Calculated properties

DFT-PBE predicts that Ba2AlVSe6 (space group P4/mmm) has a net magnetic moment of 0.07 μB/atom.

DFT-r2SCAN predicts that rhombohedral CeB3C3 (space group #160) has a net magnetic moment of 0.11 μB/atom.

DFT-PBEsol gives orthorhombic Co5NiGe3Si3 (space group #44) a net magnetic moment of 0.19 μB/atom.

DFT-PBEsol gives trigonal TiVCN (space group #156) (in the unit cell of TiNbCN) a net magnetic moment of 0.23 μB/atom.

WC predicts that orthorhombic Mn2CoNi (space group #47) ((100) plane strained biaxially by +0.75%) has a net magnetic moment of 0.14 μB/atom.

DFT-PBEsol predicts that monoclinic NbTiO4 (space group #14) has a net magnetic moment of 0.02 μB/atom.

rev-vdW-DF2 gives trigonal VMo3Se5Te3 (space group #156) a net magnetic moment of 0.07 μB/atom.

DFT (LDA) predicts that rhombohedral LaCeH6 (space group #166) has a net magnetic moment of 0.13 μB/atom.

DFT-r2SCAN predicts that ε-LiV2O5 has a net magnetic moment of 0.12 μB/atom.

DFT-r2SCAN gives hexagonal LaCrGe3 (space group #194) ((11-20) plane strained biaxially by +1.5%) a net magnetic moment of 0.40 μB/atom. Experiment gives unstrained LaCrGe3 (hexagonal, P63/mmc) a saturation moment per atom of 0.25 μB.

DFT (LDA) gives hexagonal SbVTe4 (space group #187) a net magnetic moment of 0.12 μB/atom.

DFT-PBE gives tetragonal FeMn2CSn (space group #123) (uniaxial [100] strain of -1.5%) a net magnetic moment of 0.53 μB/atom.

DFT-PBEsol gives alpha-MnS (space group #225) (in the unit cell of MnSe) (remark: doubtful) a net magnetic moment of 2.36 μB/atom.

DFT-PBE gives orthorhombic Mn (space group #69) (20 GPa) a net magnetic moment of 0.00 μB/atom.

optB88-vdW predicts that hexagonal W2TaReS8 (space group #187) (uniaxial [11-20] strain of +2%) has a net magnetic moment of 0.00 μB/atom.

DFT-PBEsol predicts that 4H-BaMnO3 (space group #194) ((11-20) plane strained biaxially by -3%) (remark: not the ground state; doubtful: the k-mesh, or the interpolation on it, may be too coarse) has a net magnetic moment of 0.60 μB/atom.